DFT results

With DFT-r2SCAN, we obtain for KNa2MnO3 (Pnma) a total magnetic moment per atom of 0.57 μ_B/atom. With BLYP, we obtain for Ga2O8SbTa (Cmmm, No. 65) (at 3 GPa) a calculated band gap of 1.61 eV. With r2SCAN+D3(BJ), we obtain for I7Nb3Te (P3m1, No. 156) (under uniaxial strain of -1.6% in the [11-20] direction) a volume per atom of 31.9 A^3/atom. Calculations on AlAs3Ga4N2 (R3m, No. 160) (at 10 GPa) with DFT-r2SCAN yield a volume per atom of 16.2 A^3/atom. Calculations on HfSb (P63/mmc, No. 194) with rVV10 yield a formation energy from the elements of -0.32 eV atom⁻¹. Calculations on CS14 (R-3m, No. 166) (at 1.5 GPa) with PET-OMat-S+D3(BJ) (machine-learned potential) yield a lowest optical phonon frequency at Γ (imaginary shown as negative) of -42.00 1/cm. Calculations on Cd2K2SSeTe (Cm, No. 8) (under biaxial strain of -0.75% in the (001) plane) with PBE0 yield a calculated band gap of 2.83 eV. With vdW-DF2, we obtain for baddeleyite (O2Zr) (shear strain of +6.75% between the [100] and [010] directions) (remark: doubtful) a harmonic mean of the directional hole effective masses of 2.540 m_e. With rigid-ion Morse (force field), we obtain for ordered Zr0.75Ti0.25O2 (P-43m, No. 215) (at 2.5 GPa) a volume per atom of 11.0 A^3/atom. With SCAN, we obtain for HfTi5Ga4 (P4/m) (remark: doubtful: it includes the strain energy of another functional's geometry) a formation energy from the elements of -0.49 eV atom⁻¹. With DFT-HSE06, we obtain for AgAsI6Li2 (R-3, No. 148) a formation energy from the elements of -0.73 eV atom⁻¹. With rev-vdW-DF2, we obtain for Hf2S8SnZr (P2, No. 3) a volume per atom of 22.5 A^3/atom. Calculations on P2S6V (R3, No. 146) with SOGGA11 yield a total magnetic moment per atom of 0.11 μ_B/atom. With PET-OMat-S (machine-learned potential), we obtain for FeCo2Ni (I4/mmm) a volume per atom of 11.1 A^3/atom. Calculations on SSe2 (P21, No. 4) (at 8 GPa) with GLLB-SC yield a CBM effective mass of 0.39 m_e. With r2SCAN+D3(BJ), we obtain for Cu2InBS4 (I-4) (remark: doubtful: it includes the strain energy of another functional's geometry) a formation energy from the elements of -0.58 eV atom⁻¹. With DFT (LDA), we obtain for Y2IrCu3 (R-3m) (on the lattice of Y2IrNi3) a density of states within about 0.2 eV of the Fermi energy of 0.590 states/eV per atom. Calculations on Sc3Ni2Hg (P4/mmm) with DFT-PBEsol yield a volume per atom of 17.1 A^3/atom. Calculations on CaLaAgSSe2 (Cmcm) with GAM yield a formation energy from the elements of -1.20 eV atom⁻¹. Calculations on Y2Co4SiGe (Amm2) (spins alternating (100) planes) with DFT-HSE06 yield a calculated band gap of 0.00 eV. Calculations on Pb2SnTiO6 (Fm-3m) with DFT-HSE06 yield a calculated Eg (direct) of 3.756 eV. Calculations on Bi2GeTe4 (R-3m, No. 166) (under biaxial strain of +1% in the (10-10) plane) with r2SCAN+rVV10 yield a cell length a of 4.324 Å, a unit-cell edge length c of 42.47 Å, a D_calc of 7.197 g cm⁻³, a mean nearest-neighbour (NN) spacing of 3.024 Å, a shortest Ge nearest-neighbour distance of 2.996 Å and a distance from germanium to the furthest atom in its first coordination sphere of 3.008 Å. As measured, unstrained Bi2GeTe4 (R-3m) has a = 4.328, c = 41.358 Å (powder XRD). As measured, unstrained Bi2GeTe4 (hexagonal, R-3m) has a density of 7.54 g/cm³ (experimental density). Calculations on Ag2CuNTe4 (I-4, No. 82) with PET-MAD-S 1.6 (machine-learned potential) (remark: doubtful: it relaxed to a cell whose proportions differ from the given one's by over 8%) yield a lowest optical phonon frequency at Γ (imaginary shown as negative) of 24.31 1/cm. With SevenNet-0 (machine-learned potential), we obtain for AlCNbTi (P-6m2, No. 187) a volume per atom of 14.4 A^3/atom. With DFT-PBEsol, we obtain for AgMoRu5W (Amm2, No. 38) (under biaxial strain of +1.6% in the (001) plane) a volume per atom of 14.4 A^3/atom. With DFT-PBEsol, we obtain for rock-salt ClTl (remark: doubtful) an εs of 19.9. Experimentally, ClTl (Pm-3m) has a static permittivity of 31.9 (dielectric measurement at 2 MHz). With HSE06+D3, we obtain for C18H8Se4 (P21/c) (on the lattice of C18H8S4) a calculated band gap of 2.38 eV. With DFT-PBEsol, we obtain for Ir7Al3 (C2/m) (+2% biaxial strain in the (010) plane) (remark: doubtful: two programs disagree under PBEsol) a ⟨σ∥⟩ (tension positive) of 6.120 GPa. Calculations on ordered Mg0.2Hg0.4Zn0.4Te (R3m, No. 160) (R3m-type order, 36% pairs of dissimilar atoms) with DFT-PBEsol yield a volume per atom of 31.7 A^3/atom. With r2SCAN+D3(BJ), we obtain for HfS2Te4Zr2 (Cm, No. 8) (under biaxial strain of -1.2% in the (001) plane) a density of states within about 0.2 eV of the Fermi energy of 0.181 states/eV per atom, a strain energy of 2.878 meV per atom and a ⟨σ∥⟩ (tension positive) of -1.230 GPa. Calculations on VSn2PtS8 (P2/m) with r2SCAN+SOC yield a total magnetic moment per atom of 0.09 μ_B/atom. With HSE06+D3(BJ), we obtain for Ag2Cl6Te (R-3, No. 148) a calculated Eg (direct) of 3.587 eV.